DFT results

Crystal, Symmetry, System, Theory, Calculated band gap [eV], expt.
SbGa₃N₃As, Cm, -, HSE06, 0.79, -
W₂HfSi₆, C222, -, HSEsol, 0.00, -
Zn₂CdCaS₄, Amm2, uniaxial strain ε = +1.5% along [100], r2SCANh, 2.79, -
Sn3Ge2C, I-4m2, +1% uniaxial strain along [001], optB88-vdW, 0.00, -
Mg2Si2PSbAs2, C2, -, PBEsol, 0.83, -
NbLa₂AsO₈, I-4m2, -1% biaxial strain parallel to (100), r2SCAN, 4.93, -
AlNi₆Zr, P4/mmm, at 8 GPa, HSE06, 0.00, -
Cu₂AgCl₄, I-4, -, GFN1-xTB (tight binding), 0.00, -
SnBrI₃, P2₁, at 1 GPa, CAM-B3LYP, 4.80, -
AlKRbF₅, Pmmm, -, WC, 6.58, -
Pt₃SSe₂Te₃, P3m1, uniaxial strain ε = +3% along [1-100], r2SCAN+rVV10, 0.00, -
2H-NiBaO₃, -, -, DSH, 4.33, -
TiAl3-type Pd₃V, -, -, HISS, 0.00, -
rock-salt CaO, Fm-3m, at 12 GPa, r2SCAN+D4, 4.15, CaO (Fm-3m) at ambient pressure: band gap 7.0 eV
Sn₂Zn₂La₃, Immm, -, HSE06, 0.00, -
Ga₂TiMg, P4/mmm, uniaxial strain ε = +0.8% along [001], LDA, 0.00, -
WV5N3, P3m1, -, r2SCAN, 0.00, -
chalcopyrite CdGeP2, I-42d, "+1% biaxial strain in the (001) plane, other dimensions held", revTPSS, 0.86, unstrained CdGeP2 (I-42d): band gap 1.8 eV
B1 AlN, -, uniaxial strain ε = +1.6% along [111], r2SCAN, 5.27, "unstrained AlN (phase not stated): band gap 6.2 eV (298 K, second group's measurement, ±0.1 eV, optical absorption)"
PtN2O2, R-3m, at 2 GPa, CAM-B3LYP+SOC, 6.71, -
Sb₄Se₄TeS, P2/m, "(001) biaxial strain, ε_∥ = -1.5%, ε_⊥ = 0", HISS, 0.45, -
Al₃PdZr₂, R-3m, -, HISS, 0.00, -
SiC, Imm2, at 4 GPa, HSE06, 1.01, "SiC (α, P63mc) at ambient pressure: band gap 3.0 eV (300 K)"
Rb₂GeF₂Cl₄, C2/m, -, WC, 3.26, -
fergusonite LaNbO4, C2/c, "+2.4% biaxial strain in the (001) plane, other dimensions held", LDA, 3.94, "unstrained LaNbO4 (monoclinic fergusonite, C2/c): band gap 4.35 eV (powder, UV-vis diffuse reflectance)"
Sr2MgSe3, Immm, on the lattice of Ca2MgSe3, TASK, 3.35, -
ordered Cs₁.₅Rb₀.₅Te, P-4m2, -0.75% biaxial strain parallel to (001), LDA, 1.66, -
InRh2NiC, P4/mmm, on the lattice of MgRh2NiC, LDA (VWN), 0.00, -
GaAl₂B₂P₅, Cm, -, DSH, 1.22, -
Ag₄SiGeO₆, Cm, -, SCAN+rVV10, 0.00, -
Rb₂SeCl₆, Fm-3m, -, HSE06, 3.23, -
IrZnF₆, R-3, -, MVS, 0.71, -